Task: estimate the PBE+D3(BJ) result for NbSSe (space group P3̄m1).
Answer: cell volume per atom 20.0 Å³/atom

Task: estimate the SCAN result for PbTiO₄ (space group Cmmm).
Answer: cell volume per atom 12.1 Å³/atom

Q: What does r²SCAN give for V₃GeN (space group Cmcm) (at a pressure of 10 GPa)?
A: The cell volume per atom is 11.2 Å³/atom.

Q: What does rSCAN give for CsCl-type AgLa (space group Pm-3m)?
A: The cell volume per atom is 27.8 Å³/atom.
In the lab, AgLa (Pm-3m) shows a volume of 26.58 Å³/atom (diffraction).

Q: What does GGA-PBEsol give for ZrGe₂SiO₈ (space group P1)?
A: The cell volume per atom is 17.0 Å³/atom.

Task: estimate the DFT-LDA result for fluorite-type cobalt disilicide (space group Fm3̄m) (at a pressure of 12 GPa).
Answer: cell volume per atom 11.7 Å³/atom
In the lab, CoSi2 (Fm-3m) at ambient pressure shows a volume of 12.87 Å³/atom (diffraction).

Q: What does r²SCAN give for L10 NiCu (space group P4/mmm) (+4.5% biaxial strain in the (100) plane)?
A: The cell volume per atom is 11.5 Å³/atom.

Q: What does revPBE give for alpha-cristobalite-like carbon dioxide?
A: The cell volume per atom is 7.9 Å³/atom.
When CO2 (Pa-3) is measured, the volume is 14.82 Å³/atom (150 K, diffraction).

Task: estimate the non-SCC DFTB (tight binding) result for C (space group Ia-3).
Answer: cell volume per atom 5.7 Å³/atom
Measurements on C (Fd-3m) find a volume of 5.67 Å³/atom (diffraction).

Task: estimate the DFT-LDA result for TaSnSe₄ (space group P3̄m1).
Answer: cell volume per atom 22.9 Å³/atom

Q: What does r²SCAN give for Pb₃In₂O₆ (space group I4/mmm)?
A: The cell volume per atom is 16.0 Å³/atom.

Q: What does GGA-PBE give for Ti₃N₂O₃ (space group Cmc2₁) (+1.6% equibiaxial strain in (001))?
A: The cell volume per atom is 11.9 Å³/atom.

Task: estimate the GGA-PBEsol result for MnCdTe2 (space group R3m) (remark: not the ground state).
Answer: cell volume per atom 32.3 Å³/atom

Q: What does GFN1-xTB (tight binding) give for PtCoNi₂Si₄ (space group Pm) (ε_[010] = +0.8%, uniaxial) (remark: doubtful: it relaxed to a cell whose proportions differ from the given one's by over 8%)?
A: The cell volume per atom is 14.0 Å³/atom.

Q: What does PET-OMat-S (machine-learned potential) give for TiNbCo₄Al₂ (space group Pmm2) (ε_[001] = -1%, uniaxial)?
A: The cell volume per atom is 13.0 Å³/atom.

Q: What does GGA-PBEsol give for AgMnP (space group P6̄2m)?
A: The cell volume per atom is 15.0 Å³/atom.